First-principles data

V6GaSn in Pm-3, FM ordering / SCAN / electronic DOS in a window of about ±0.2 eV centered on the Fermi energy: 1.103 states/eV per atom / near-E_F spin polarization: -47.55 % / largest local magnetic moment (spin contribution): 0.385 μB
Rb in Im-3m / GGA-PBEsol / electronic DOS in a window of about ±0.2 eV centered on the Fermi energy: 0.891 states/eV per atom / mean magnitude of the group velocity on the Fermi surface: 7.336 10⁵ m/s / Hill shear modulus: 0.94 GPa / E_VRH: 2.57 GPa / c11: 3.36 GPa / c12: 2.82 GPa; vs measured: shear modulus 0.91 GPa (bcc), Young's modulus 2.35 GPa (bcc), C11 3.42 GPa (6 K), C12 2.44 GPa (bcc)
Sc3TiN4 in Pm-3m, [111] axis strained uniaxially by +2% / GGA-PBE (remark: doubtful) / electronic DOS in a window of about ±0.2 eV centered on the Fermi energy: 0.165 states/eV per atom
Ti2Ru4IrAl3 in P4mm, -2.4% equibiaxial strain in (001) / GGA-PBEsol (remark: doubtful: the k-mesh, or the interpolation on it, may be too coarse) / electronic DOS in a window of about ±0.2 eV centered on the Fermi energy: 0.440 states/eV per atom
CoNi3 in I4/mmm, +3% uniaxial deformation along [001], cell otherwise fixed / WC / electronic DOS in a window of about ±0.2 eV centered on the Fermi energy: 1.305 states/eV per atom / mean magnitude of the group velocity on the Fermi surface: 2.590 10⁵ m/s / near-E_F spin polarization: -74.96 % / largest local magnetic moment (spin contribution): 1.709 μB; vs measured: unstrained CoNi3 (Fm-3m): ordered moment 1.9 μB (for Co, neutron diffraction)
Pb3Si in P3m1 / GGA-PBEsol / electronic DOS in a window of about ±0.2 eV centered on the Fermi energy: 0.336 states/eV per atom
Mo3Re7 in P3m1 / TPSS (remark: doubtful: the average over energy may be far from the value at the Fermi level itself, and can even change the other way) / electronic DOS in a window of about ±0.2 eV centered on the Fermi energy: 0.976 states/eV per atom
CrFeB2 in Pmc21 / GGA-PBE / electronic DOS in a window of about ±0.2 eV centered on the Fermi energy: 0.707 states/eV per atom / near-E_F spin polarization: -3.38 % / largest local magnetic moment (spin contribution): 1.605 μB
GaN in P-6m2 / GGA-PBE / electronic DOS in a window of about ±0.2 eV centered on the Fermi energy: 0.269 states/eV per atom / mean magnitude of the group velocity on the Fermi surface: 4.972 10⁵ m/s / E − E_WZ: 949.3 meV per atom
CoPd3GeSi3 in Pm / r2SCAN meta-GGA / electronic DOS in a window of about ±0.2 eV centered on the Fermi energy: 0.270 states/eV per atom
B1 HfN / rSCAN / electronic DOS in a window of about ±0.2 eV centered on the Fermi energy: 0.298 states/eV per atom / mean magnitude of the group velocity on the Fermi surface: 11.20 10⁵ m/s
TiNbSi4 in F222, +1.5% equibiaxial strain in (100) / revPBE / electronic DOS in a window of about ±0.2 eV centered on the Fermi energy: 0.279 states/eV per atom
IrCuAl6 in P-6m2, at 5 GPa / GGA-PBE / electronic DOS in a window of about ±0.2 eV centered on the Fermi energy: 0.322 states/eV per atom
ZrWTaC3 in P3m1 / GGA-PBEsol / electronic DOS in a window of about ±0.2 eV centered on the Fermi energy: 0.342 states/eV per atom
TaWSSe3 in P3m1 / LAK / electronic DOS in a window of about ±0.2 eV centered on the Fermi energy: 0.400 states/eV per atom
ThGa in Cmcm / GGA-PBEsol / electronic DOS in a window of about ±0.2 eV centered on the Fermi energy: 0.880 states/eV per atom / mean magnitude of the group velocity on the Fermi surface: 3.832 10⁵ m/s / Hill shear modulus: 44.30 GPa / E_VRH: 113.2 GPa / ν_H: 0.277 / longitudinal wave speed c_L in a polycrystal: 3.767 km/s
IrCu2Al3 in Cmmm, +3.6% equibiaxial strain in (001) / r2SCAN meta-GGA / electronic DOS in a window of about ±0.2 eV centered on the Fermi energy: 0.271 states/eV per atom / energy difference ΔE with respect to the unstrained lattice: 20.96 meV per atom / average in-plane normal stress (+ tensile, − compressive): 7.147 GPa
ZrSe2 in Fm-3m / PW91 (remark: doubtful) / electronic DOS in a window of about ±0.2 eV centered on the Fermi energy: 0.507 states/eV per atom
CoRu2Ni in P3m1 / DFT-LDA / electronic DOS in a window of about ±0.2 eV centered on the Fermi energy: 1.240 states/eV per atom / mean magnitude of the group velocity on the Fermi surface: 3.040 10⁵ m/s / near-E_F spin polarization: -15.16 % / largest local magnetic moment (spin contribution): 1.283 μB
K2CuFeH6 in P4/mmm / AM05 / electronic DOS in a window of about ±0.2 eV centered on the Fermi energy: 0.464 states/eV per atom / near-E_F spin polarization: -80.08 % / largest local magnetic moment (spin contribution): 1.982 μB
dhcp Mg in P63/mmc / DFT-LDA / electronic DOS in a window of about ±0.2 eV centered on the Fermi energy: 0.424 states/eV per atom
Ag3Zn3Ge2 in Pmm2, +2.4% equibiaxial strain in (001) / GGA-PBE / electronic DOS in a window of about ±0.2 eV centered on the Fermi energy: 0.365 states/eV per atom / energy difference ΔE with respect to the unstrained lattice: 3.328 meV per atom / average in-plane normal stress (+ tensile, − compressive): 1.256 GPa
LiNbO3-type MnSnO3, -1.5% equibiaxial strain in (0001) / GGA-PBEsol (remark: doubtful) / electronic DOS in a window of about ±0.2 eV centered on the Fermi energy: 0.098 states/eV per atom
ZrMoS4 in P-6m2 / r2SCAN+rVV10 (remark: doubtful) / electronic DOS in a window of about ±0.2 eV centered on the Fermi energy: 0.152 states/eV per atom